DFT results

Ta2AsP, (010) film, about 8 Å thick ({100} on the underlying tetragonal axes)
functional: DFT (LDA)
unit-cell edge length a: 3.328 Å
b-axis length: 11.37 Å
mean NN distance: 2.493 Å
thickness between the outermost atoms: 6.974 Å

γ-SnF2 [P41212], In substituting for Sn, 1 in 8
functional: DFT (PBEsol)
unit-cell edge length a: 5.051 Å
c: 8.120 Å
⟨d_NN⟩ (dopant site, 4-fold coordination): 2.191 Å
ΔV_atom/V_atom: -1.510 %

NbSe2Br2 [C2/m, #12]
functional: PBE+D3(BJ)
unit-cell edge length a: 6.603 Å
b-axis length: 11.68 Å
c: 7.010 Å
theoretical density: 5.428 g/cm^3
mean NN distance: 2.543 Å
β (conventional cell): 111.6 degrees
measured: a = 6.662, b = 11.677, c = 7.083 Å (293 K, X-ray diffraction, on the paper's own axes)

LiLaSb2 [P4/nmm, #129]
functional: DFT (PBEsol)
unit-cell edge length a: 4.335 Å
c: 10.92 Å

plumbous fluoride [R-3m, #166], Bi-for-Pb substitution (BiPb), 25% Bi-doped, under -3% (111) epitaxial strain
functional: DFT (PBEsol)
unit-cell edge length a: 4.041 Å
c: 10.79 Å
⟨d_NN⟩ (dopant site, 8-fold coordination): 2.552 Å
ΔV_atom/V_atom: 2.027 %

zinc-blende InP [F-43m], Sn substituting for In, 3.7% Sn
functional: DFT (PBE)
unit-cell edge length a: 5.972 Å
⟨d_NN⟩ (dopant site, 4-fold coordination): 2.600 Å
ΔV_atom/V_atom: 0.664 %

GeSi2 [P3m1, #156], P-for-Si substitution (PSi) (next to 4 Si), substitution level 1/16
functional: DFT (r2SCAN)
unit-cell edge length a: 3.900 Å
c: 9.429 Å
⟨d_NN⟩ (dopant site, 4-fold coordination): 2.354 Å
ΔV_atom/V_atom: -0.888 %

Ga4Se3S [P3m1], under -2.4% of biaxial strain in the (0001) plane
functional: PBE+D3(BJ)
unit-cell edge length a: 3.639 Å
c: 16.01 Å

boron monophosphide [I-4m2, #119], As-for-P substitution (AsP), +1.6% biaxial strain in the (001) plane, 1/16 doping
functional: DFT (PBE)
unit-cell edge length a: 3.266 Å
c: 4.542 Å
⟨d_NN⟩ (dopant site, 4-fold coordination): 2.066 Å
ΔV_atom/V_atom: 0.507 %

CoNi2Al3 [P-3m1, #164], Zn-for-Co substitution (ZnCo), substitution level 1/6
functional: DFT (PBEsol)
unit-cell edge length a: 4.050 Å
c: 4.965 Å
⟨d_NN⟩ (dopant site, 8-fold coordination): 2.567 Å
ΔV_atom/V_atom: 1.382 %

TaNbCN [Pmm2]
functional: DFT (PBEsol)
unit-cell edge length a: 3.124 Å
b-axis length: 4.393 Å
c: 6.290 Å
theoretical density: 11.54 g/cm^3
mean NN distance: 2.177 Å
shortest interatomic distance: 2.161 Å

WMoSe2Te2 [P3m1, #156]
functional: r2SCAN+rVV10
unit-cell edge length a: 3.417 Å
c: 27.36 Å

PdF4 [I41md], Co substituting for Pd, 1 in 6
functional: DFT (PBEsol)
unit-cell edge length a: 6.486 Å
c: 5.946 Å
⟨d_NN⟩ (dopant site, 6-fold coordination): 1.818 Å
ΔV_atom/V_atom: -2.457 %

BC8, sheet, close pair
functional: DFT (PBE)
unit-cell edge length a: 7.548 Å
thickness between the outermost atoms: 0.000 Å
d_min(B–B): 1.586 Å

rock-salt VC [Fm-3m]
functional: DFT (r2SCAN)
unit-cell edge length a: 4.148 Å
theoretical density: 5.858 g/cm^3
mean NN distance: 2.074 Å
shortest interatomic distance: 2.074 Å
measured: a = 4.158 Å (cubic), density 5.649 g/cm³ (cubic)

HfTiGe2Si2 [C2]
functional: DFT (PBEsol)
unit-cell edge length a: 5.000 Å
b-axis length: 8.535 Å
c: 5.065 Å
theoretical density: 7.552 g/cm^3
mean NN distance: 2.621 Å
β (conventional cell): 119.5 degrees